Experimentally, LiF (Fm-3m) has a formation enthalpy of -145.57 kcal/mol (298 K). At the MS2 level, B1 lithium fluoride shows a heat of formation of -2.95 eV/atom.

Experiment gives PbCO3 (Pnma) a formation enthalpy of -699.6 kJ/mol (orthorhombic, 298 K). At the HSE06 level, cerussite (lead carbonate) shows a heat of formation of -1.41 eV/atom.

At the PBE level, zircon-type neodymium vanadate shows a heat of formation of -3.01 eV/atom.

According to rev-vdW-DF2, defect chalcopyrite CdGa2S4 [I-4] has a heat of formation of -0.72 eV/atom.

At the LAK level, double perovskite cesium sodium iron chloride shows a heat of formation of -1.97 eV/atom.

According to AM05, GdB₆ (gadolinium hexaboride) [Pm-3m, No. 221] has a heat of formation of -0.45 eV/atom.

In the lab, Cd3P2 (P42/nmc) shows a formation enthalpy of -27.4 kcal/mol, or -0.238 eV/atom (298 K). According to PBE+D3, alpha-cadmium phosphide has a heat of formation of -0.02 eV/atom.

In the lab, PbMoO4 (I41/a) shows a formation enthalpy of -1051.9 kJ/mol, or -1.817 eV/atom (wulfenite, 298.15 K). At the LDA level, scheelite-type lead molybdate shows a heat of formation of -2.06 eV/atom.

According to r²SCAN+D3, spinel cadmium chromium selenide (remark: D3 may have made this false) has a heat of formation of -0.86 eV/atom.

At the PBEsol level, TbB4 [P4/mbm] shows a heat of formation of -0.63 eV/atom.

In the lab, ZnSb (Pbca) shows a formation enthalpy of -15.8 kJ/mol, or -0.08188 eV/atom (298 K, drop solution calorimetry in liquid tin). According to PBE0, orthorhombic zinc monoantimonide [Pbca, No. 61] has a heat of formation of -0.11 eV/atom.

In the lab, Nb3Pb (Pm-3n) shows a formation enthalpy of -41.6 kJ/mol (high-temperature direct synthesis calorimetry). According to vdW-DF3-opt2, A15 Nb₃Pb has a heat of formation of 0.11 eV/atom.